Simulation summary

* Co-Ni-Pt compound Co21NiPt2 (Immm), at 3 GPa: DFT-r2SCAN mean atomic volume 11.1 A^3/atom
* NiCo2S4 (Fd-3m): DFT-r2SCAN mean density of states in a window of roughly ±0.4 eV centred on E_F 0.541 states/eV per atom
* Ti-Mn-Ir-Pd compound TiMnIrPd (P4_2/mmc): DFT-PBEsol E_f -0.49 eV atom⁻¹
* GaAl2N2As (P3m1), +1.5% biaxial strain in the (10-10) plane: DFT-HSE06 calculated energy gap 0.00 eV
* PbBiSbB2O7 (R3): DFT (LDA) directionally averaged hole effective mass (harmonic mean) 0.682 m0
* CsNa2Bi (Fm-3m): DFT-PBEsol (remark: without LO-TO splitting) ω_max(Γ) 117 cm⁻¹
* C4H4GaI3N2 (P-1), -0.8% biaxial strain in the (001) plane: rVV10 energy relative to the unstrained structure 0.158 meV atom⁻¹, avg. in-plane stress (+ = tension) -0.163 GPa
* Rb2ReF6 (rubidium rhenium fluoride) (P-3m1): AM05 (remark: doubtful: it includes the strain energy of another functional's geometry) E_f -2.56 eV atom⁻¹
* Al4B3P3As4 (R3m), +0.75% uniaxial strain along [0001]: DFT-r2SCAN CBM effective mass 0.32 m0
* SnS (Pmn21): MACE-MPA-0 (machine-learned potential) (remark: doubtful: it includes the strain energy of another functional's geometry) E_f -0.40 eV atom⁻¹ [measured: SnS (Pnma): formation enthalpy -100 kJ/mol (298 K)]
* Se3S2 (Cc): rev-vdW-DF2 directionally averaged hole effective mass (harmonic mean) 1.374 m0
* S (I4/mmm): rVV10 incompressibility 28 GPa [measured: S (orthorhombic, Fddd): bulk modulus 7.7 GPa]
* scheelite-type YVO4 (I4_1/a): DFT-PBEsol (remark: doubtful) CBM effective mass 2.96 m0
* C2H6N10O2 (P-1), +2% biaxial strain in the (001) plane, other dimensions held: TASK (remark: doubtful) directionally averaged hole effective mass (harmonic mean) 6.184 m0
* Ba4Sn2As5 (barium tin arsenide) (P2/m): DFT-r2SCAN average As-site bond length (first coordination sphere) 3.459 Å
* GdScSi (I4/mmm): optPBE-vdW net magnetic moment μ 2.61 Bohr magnetons per atom
* MgPb2Sn2Te5 (magnesium lead tin telluride) (R3m): DFT-PBEsol (remark: doubtful: the gap is so narrow that the bands may be inverted) directionally averaged hole effective mass (harmonic mean) 0.090 m0
* Mg3Ga2O6 (R3m): MACE-MPA-0 (machine-learned potential) E_f -2.39 eV atom⁻¹
* Ca-La-Sn compound CaLaSn4 (F-43m): DFT (LDA) (remark: doubtful) mean density of states in a window of roughly ±0.2 eV centred on E_F 0.754 states/eV per atom
* Ag3P11 (silver phosphide) (Cm), at 1.5 GPa: DFT-PBEsol mean atomic volume 19.4 A^3/atom [measured: Ag3P11 (Cm) at ambient pressure: volume 20.31 Å³/atom (diffraction)]
* Ag3PO4 (Pnma): HSE06+D3(BJ) calculated energy gap 1.79 eV
* TaNbSSe3 (P-3m1), at 8 GPa: r2SCAN+D3(BJ) mean density of states in a window of roughly ±0.4 eV centred on E_F 0.649 states/eV per atom, isotropic shear modulus μ (Hill approximation) 33.22 GPa, VRH-averaged elastic modulus E 89.73 GPa, single-crystal elastic constant C11 213.8 GPa, single-crystal elastic constant C12 81.86 GPa, single-crystal elastic constant C13 43.78 GPa
* Ba-Mg compound Ba5Mg6 (P-6m2): DFT-HSE06 calculated energy gap 0.00 eV
* MgZnSn2P4O16 (C2/m): DFT-PBEsol directionally averaged hole effective mass (harmonic mean) 1.915 m0
* ZnHgSe2 (zinc mercury selenide) (P-4m2): r2SCAN50 calculated energy gap 3.32 eV
* NiAu5In2 (Pmm2): DFT-r2SCAN mean density of states in a window of roughly ±0.2 eV centred on E_F 0.377 states/eV per atom
* GaAl3SbAs3 (P3m1), +1.2% biaxial strain in the (0001) plane: GFN1-xTB (tight binding) energy relative to the unstrained structure 2.617 meV atom⁻¹, avg. in-plane stress (+ = tension) 1.475 GPa
* Pd-Au compound PdAu (R-3m), -1.5% biaxial strain in the (11-20) plane: EAM (force field) mean atomic volume 15.7 A^3/atom
* Ti-Ni-Au compound TiNi4Au (F-43m), at 7.5 GPa: optB88-vdW mean atomic volume 12.1 A^3/atom
* Mg-Zr-Cu-Pd compound Mg4Zr4CuPd7 (Cm): DFT-r2SCAN E_f -0.60 eV atom⁻¹
* C5H10N10S2 (P-1): DFT (LDA) CBM effective mass 2.69 m0
* Na4SnPb3Br12 (sodium tin lead bromide) (I4/m): DFT-r2SCAN CBM effective mass 0.22 m0